Simulation summary

When AsNbSe₂Te₂ [P6̄m2] is calculated with PBE+D3(BJ), the formation energy is -0.33 eV per atom. We ran PET-MAD-S 1.6 (machine-learned potential) on AgAl [P4/mmm] and found that its volume is 16.4 Å³ per atom. As measured, AgAl (R-3m) has a volume of 17.18 Å³/atom (diffraction). When Br₃LiNb [P6₃/mmc] is calculated with SevenNet-l3i5 (machine-learned potential) (remark: doubtful: it relaxed to a cell whose proportions differ from the given one's by over 8%; without LO-TO splitting), the highest zone-center phonon frequency is 384 cm⁻¹. When HfO₄Zr [P2₁/c] is calculated with optB88-vdW (remark: doubtful: it includes the strain energy of another functional's geometry), the energy relative to the Pmmn structure is 12.56 meV/atom.